Calculated properties

With PBEsol+U, we obtain for cubic zinc sulphide a calculated smallest direct gap of 2.202 eV. Experimentally, ZnS (F-43m) has a band gap of 3.8 eV (sphalerite, p-type). With GFN1-xTB (tight binding), we obtain for ordered Ge0.125Si0.875 (R3m) (-1.6% biaxial strain in the (0001) plane) a calculated smallest direct gap of 0.915 eV. Calculations on BN (boron nitride) (P-6m2) (+2% biaxial strain in the (0001) plane, other dimensions held) with rev-vdW-DF2 yield a calculated smallest direct gap of 4.240 eV. As measured, BN (hexagonal (layered), P63/mmc) has a smallest direct gap of 6.42 eV (film, 300 K, photocurrent excitation spectroscopy). With DFT-PBEsol, we obtain for HfZr3O8 (C2/m) (at 8 GPa) a calculated smallest direct gap of 3.708 eV. With HSE03, we obtain for wurtzite SiGe (P63mc) (-2.4% uniaxial strain along [0001]) a calculated smallest direct gap of 0.602 eV. Calculations on wolframite-type ScNbO4 (P2/c) with GW (G0W0 from PBE) yield a calculated smallest direct gap of 5.222 eV. Experimentally, it has a band gap of 4.8 eV (monoclinic wolframite-type, powder, UV-vis diffuse reflectance). Calculations on Cd6S3Se2Te (P31m) (+1.5% uniaxial strain along [1-100]) with PBE0@PBE yield a calculated smallest direct gap of 1.977 eV. With DFT (r2SCAN), we obtain for GaAlB2P4 (Pmm2) a calculated smallest direct gap of 1.651 eV. Calculations on cubic indium(III) nitride with hybrid DFT (HSE06) yield a calculated smallest direct gap of 0.189 eV. As measured, it has a band gap of 0.61 eV (zincblende, direct). With HSE06@PBE, we obtain for ordered WS1.25Se0.75 (P3m1) a calculated smallest direct gap of 1.802 eV. With PBE+D3(BJ), we obtain for Mg6N2PSb (P4/mmm) (-3.6% uniaxial strain along [110]) a calculated smallest direct gap of 1.033 eV. With GW (G0W0 from PBE), we obtain for YAlN2 (P4/mmm) (on the lattice of ScAlN2) a calculated smallest direct gap of 0.775 eV.